Computed values

formula; symmetry; case; method; remark; static permittivity; expt.
BaSrF4 (barium strontium fluoride); #123; -1% equibiaxial strain in (100); PBE; -; 8.3; -
AlInN2 (aluminum indium nitride); #8; -; r²SCAN; -; 10.2; -
luzonite-type Ga3AlAs4; -; pressure: 4 GPa; r²SCAN; -; 11.9; -
AgHF2; #166; -; PBEsol; -; 7.2; -
Li2SrSnS4; I-42m; -1.2% uniaxial strain along [100]; PBEsol; -; 10.6; -
1T-HfS2; -; -1.2% equibiaxial strain in (0001); PBE+D3(BJ); -; 30.7; unstrained HfS2 (P-3m1): static permittivity 23.1 (in the basal plane, infrared reflectivity)
YSc2InN4 (yttrium scandium indium nitride); #166; -; PBEsol; -; 51.7; -
wurtzite AlN; #186; +2% equibiaxial strain in (0001); r2SCAN+D4; -; 8.5; unstrained AlN (2H, P63mc): static permittivity 8.5
Li2LuInO4 (lithium lutetium indium oxide); #119; -; PBEsol; -; 23.7; -
HfPtS2Se2; #6; -; PBE+D3(BJ); doubtful; 21.4; -
cubic BN; -; [110] axis strained by +2.4%, remaining dimensions unchanged; r²SCAN; -; 7.1; unstrained BN (zincblende, F-43m): static permittivity 7.1
Zn4S3Se; Pm; -; PBEsol; -; 9.4; -
cubic AlP; -; -; PBEsol; -; 10.5; static permittivity 9.8 (compilation)
ScInN2 (scandium indium nitride); #166; -0.8% equibiaxial strain in (0001); PBEsol; -; 40.3; -
wurtzite CdS; #186; -1.5% equibiaxial strain in (0001); PBE; doubtful; 9.9; unstrained CdS (P63mc): static permittivity 8.7 (300 K)
BaLiAgGeSe4; #82; uniaxially strained by +2% along [001]; PBEsol; doubtful; 11.2; -
GeZrO4; #65; -; LDA; -; 21.6; -
PbSb2O6-type CaSb2O6; #162; uniaxially strained by +0.75% along [1-100]; PBEsol; -; 9.5; -
In2ScAlN4 (indium scandium aluminum nitride); #8; -; PBE; -; 12.2; -
Ga4P3As; Amm2; +0.75% uniaxial strain along [100]; PBEsol; doubtful; 13.4; -
AlGaN2; P4/mmm; -; PBEsol; -; 30.4; -
half-Heusler TaFeSb; -; -; PBE+U; -; 37.3; -
wurtzite AlAs; -; +3.6% (10-10) biaxial strain, out-of-plane dimension fixed; PBEsol; doubtful; 12.4; unstrained AlAs (zincblende, F-43m): static permittivity 10.1 (300 K)
Mg5ZnO6 (magnesium zinc oxide); #157; pressure: 5 GPa; PBEsol; -; 6.2; -